Calculated properties

## Cu6Hg3As4S12 (space group R3), +3% uniaxial strain along [0001], other dimensions held
MACE-MPA-0+D3(BJ) (machine-learned potential) results
remark: without LO-TO splitting
highest Γ-point phonon frequency: 349 1/cm

## HgIn (space group P-6m2)
DFT-PBE results
remark: without LO-TO splitting
highest Γ-point phonon frequency: 98 1/cm

## LiInTe2 (space group P3m1)
DFT-PBEsol results
remark: without LO-TO splitting
highest Γ-point phonon frequency: 373 1/cm

## Au2PdSn2Sb (space group P-4m2)
MACE-MPA-0 (machine-learned potential) results
remark: without LO-TO splitting
highest Γ-point phonon frequency: 136 1/cm

## Cu2InAlO4 (space group P2/m)
MACE-MPA-0 (machine-learned potential) results
remark: without LO-TO splitting
highest Γ-point phonon frequency: 655 1/cm

## cubic LaPtSb (space group F-43m)
PET-OMat-S (machine-learned potential) results
remark: without LO-TO splitting
highest Γ-point phonon frequency: 147 1/cm

## cubic La2CdS4 (space group Fd-3m)
optB88-vdW results
remark: without LO-TO splitting
highest Γ-point phonon frequency: 295 1/cm

## alpha-quartz SiO2 (space group P3_221), -1% biaxial strain parallel to (0001)
PET-OMAD-S+D3(BJ) (machine-learned potential) results
remark: without LO-TO splitting
highest Γ-point phonon frequency: 1117 1/cm
lab value: unstrained SiO2 (P3221): highest zone-centre phonon 1157 cm⁻¹ (1.5 K, infrared reflectivity fit)

## rhombohedral In2CTe (space group R3m), +2% biaxial strain parallel to (0001)
PBE+D4 results
remark: without LO-TO splitting
highest Γ-point phonon frequency: 486 1/cm

## tetragonal ordered Ta0.5Nb0.5N (space group P4/mmm)
PET-OMat-S (machine-learned potential) results
remark: without LO-TO splitting
highest Γ-point phonon frequency: 432 1/cm

## trigonal MgBe2N2 (space group P-3m1)
DFT-PBEsol results
remark: without LO-TO splitting
highest Γ-point phonon frequency: 795 1/cm

## monoclinic PbZn2SeTe2 (space group Cm)
SevenNet-0 (machine-learned potential) results
remark: without LO-TO splitting
highest Γ-point phonon frequency: 176 1/cm

## InGa2AlP4 (space group P-4m2), +3% uniaxial strain along [001]
DFT-PBEsol results
remark: without LO-TO splitting
highest Γ-point phonon frequency: 438 1/cm

## monoclinic PbGe2SiO8 (space group C2)
DFT-PBE results
remark: without LO-TO splitting
highest Γ-point phonon frequency: 1007 1/cm

## tetragonal CsN2 (space group I4/mmm), in the CsO2 lattice
DFT-r2SCAN results
remark: without LO-TO splitting
highest Γ-point phonon frequency: 2024 1/cm

## Li2PdS2 (space group Immm)
DFT-PBE results
remark: without LO-TO splitting
highest Γ-point phonon frequency: 459 1/cm

## orthorhombic MgAuP (space group Pnma)
DFT-PBE results
remark: without LO-TO splitting
highest Γ-point phonon frequency: 323 1/cm

## monoclinic ordered In0.5GaAl0.5S3 (space group Cm)
MACE-MPA-0+D3(BJ) (machine-learned potential) results
remark: without LO-TO splitting
highest Γ-point phonon frequency: 371 1/cm

## orthorhombic ordered Si0.5Sn0.5 (space group Pmma)
DFT-r2SCAN results
remark: without LO-TO splitting
highest Γ-point phonon frequency: 405 1/cm

## trigonal CaCd2Zn3O6 (space group P3m1)
PET-OMat-S (machine-learned potential) results
remark: without LO-TO splitting
highest Γ-point phonon frequency: 559 1/cm

## wurtzite GaN (space group P63mc), -1.5% biaxial strain in the (11-20) plane
MACE-MPA-0+D3(BJ) (machine-learned potential) results
remark: without LO-TO splitting
highest Γ-point phonon frequency: 693 1/cm
lab value: unstrained GaN (P63mc): highest zone-centre phonon 692 cm⁻¹ (300 K, inelastic x-ray scattering)

## β-PtAl
DFT-r2SCAN results
remark: without LO-TO splitting
highest Γ-point phonon frequency: 223 1/cm

## chalcopyrite CuGaSe2 (space group I-42d)
DFT-PBEsol results
remark: without LO-TO splitting
highest Γ-point phonon frequency: 249 1/cm
lab value: highest zone-centre phonon 257 cm⁻¹ (polarised infrared reflectivity)

## cubic KAlO2 (space group Fd-3m)
DFT-PBEsol results
remark: without LO-TO splitting
highest Γ-point phonon frequency: 960 1/cm

## trigonal InGaAlSb3 (space group P3m1)
DFT-PBE results
remark: without LO-TO splitting
highest Γ-point phonon frequency: 302 1/cm

## TaCu (space group R-3m)
MACE-MPA-0 (machine-learned potential) results
remark: without LO-TO splitting
highest Γ-point phonon frequency: 170 1/cm

## h-BN-type MgO
PBE+D3(BJ) results
remark: without LO-TO splitting
highest Γ-point phonon frequency: 547 1/cm
lab value: MgO (rocksalt, Fm-3m): highest zone-centre phonon 401 cm⁻¹ (powder, IR absorption)

## monoclinic ordered Zn2Sn0.5Si0.5O4 (space group P2/m)
rigid-ion Morse (force field) results
remark: without LO-TO splitting
highest Γ-point phonon frequency: 860 1/cm

## hexagonal ordered InGa0.5Al0.5Se3 (space group P-6m2)
MACE-MPA-0+D3(BJ) (machine-learned potential) results
remark: without LO-TO splitting
highest Γ-point phonon frequency: 336 1/cm

## Pb3ZrTi2O9 (space group P4mm)
SevenNet-l3i5 (machine-learned potential) results
remark: without LO-TO splitting
highest Γ-point phonon frequency: 895 1/cm

## MgZn4O5 (space group C2/m), -1% biaxial strain in the (001) plane
DFT-PBEsol results
remark: without LO-TO splitting
highest Γ-point phonon frequency: 509 1/cm

## SnSSe, isolated sheet, biaxially strained in plane by -1.6%
DFT-PBE results
remark: without LO-TO splitting
highest Γ-point phonon frequency: 321 1/cm